Calculated properties

At the r²SCAN+rVV10 level, trigonal Ti2Tl2C (space group #164) shows a computed bandgap energy of 0.00 eV. At the DFT-r2SCAN level, monoclinic Mn2FeCoAl4 (space group #12) shows a computed bandgap energy of 0.00 eV. At the DFT-HSE06 level, monoclinic Sr2Pa2O7 (space group #4) shows a computed bandgap energy of 4.38 eV. According to r²SCAN+rVV10, monoclinic Ca3Cd2As4 (space group #12) has a computed bandgap energy of 0.00 eV. According to HSE06+D3, rhombohedral ordered Ga0.5Al0.5Te (space group #160) has a computed bandgap energy of 0.95 eV. At the DD-r²SCANH level, tetragonal CaBe2Al2N4 (space group #83) shows a computed bandgap energy of 4.86 eV. At the DFT-HSE06 level, monoclinic Al8C3N4 (space group #8) shows a computed bandgap energy of 2.34 eV. At the DFT-HSE06 level, B9C2N9 (space group Cm) shows a computed bandgap energy of 2.69 eV. According to DFT-HSE06, hexagonal SrZn2N2 (space group #194) has a computed bandgap energy of 1.43 eV. In experiments on SrZn2N2 (P-3m1), the band gap is 1.6 eV (powder). At the DFT-HSE06 level, chalcopyrite ZnSiAs2 shows a computed bandgap energy of 1.77 eV. In the lab, it shows a band gap of 1.7 eV (chalcopyrite, 298 K). At the DFT-HSE06 level, monoclinic LiScZrSn2Ta2O13 (space group #4) shows a computed bandgap energy of 5.31 eV. According to DFT-r2SCAN, monoclinic Ga3F8 (space group #15) has a computed bandgap energy of 2.59 eV.